Compound, Space group, Case, measured, Method, Remark, Result
Ga5InP6, No. 25, "neutral indium-on-gallium antisite defect (site 2 of 3), 24-atom cell, from the pure elements", -, r2SCAN, -, E_f 0.47 eV
PdSeO3, No. 12, "freestanding sheet, 1 layer", -, r2SCAN+rVV10, -, E_vac − E_VBM 4.87 eV
Al2Sr, No. 191, "(11-20)-oriented surface, 6.9 Å film", -, PBEsol, -, work function 3.56 eV
stannite-type SnHgCu2Te4, -, "substitutional sodium on the mercury site, 1 in 4", -, HSE06, -, calculated widest band gap in the vicinity of the Fermi level 0.445 eV; calculated gap between the highest occupied and lowest unoccupied levels 0.000 eV
InNa4Br5, No. 87, -, -, r2SCAN+rVV10, -, electron band mass 0.43 m₀
BiIn2O5, No. 15, "(100)-oriented surface, 10.3 Å film", -, HSEsol+SOC, doubtful: the cell's symmetry or starting geometry may have kept it from a lower structure, work function 5.73 eV
Al6RhIr, No. 12, -, -, r2SCAN, -, crystallographic density Dx 6.236 g/cm³; average nearest-neighbour interatomic distance 2.501 Å; a 17.15 Å; unit-cell parameter b 4.261 Å; lattice parameter c 7.379 Å; β (conventional cell) 115.5 deg
Pt2IrZr, No. 123, "substitutional niobium on the zirconium site, 1 in 8", -, SG4, doubtful: it includes the strain energy of another functional's geometry, energy of substitution 1.17 eV
ZrKF5, No. 71, -, -, HSE06, -, a 4.184 Å; unit-cell parameter b 7.551 Å; lattice parameter c 9.149 Å
Ag3NO3Se, No. 161, "substitutional bismuth on the silver site, 1 in 12", -, r2SCAN+rVV10, -, calculated widest band gap in the vicinity of the Fermi level 0.842 eV; calculated gap between the highest occupied and lowest unoccupied levels 0.101 eV
Ag3Cu2, P4mm, -, -, r2SCAN, -, a 2.888 Å; lattice parameter c 17.95 Å
CuPt7, No. 225, -, -, AM05, -, "near-Fermi-level density of states (DOS, window half-width ≈ 0.4 eV) 1.210 states/eV per atom"
Pt3Ti, No. 139, "(100)-oriented surface, 9.7 Å film", "Pt3Ti (Pm-3m): work function = 5.02 eV (single crystal, (111) face, ultraviolet photoelectron spectroscopy)", LDA, -, work function 5.10 eV
PdCoLaSb2, No. 67, -, -, PBEsol, -, "near-Fermi-level density of states (DOS, window half-width ≈ 0.4 eV) 0.510 states/eV per atom"
Ag4SbSe4, No. 12, "(110)-oriented surface, 7.4 Å film", -, rMS-RPBEl, doubtful: it includes the strain energy of another functional's geometry, E_surf 0.10 J m-2
Sn2Si5C, Cm, "(010) surface, 3.9 Å film", -, LDA, -, electron affinity (EA) 4.41 eV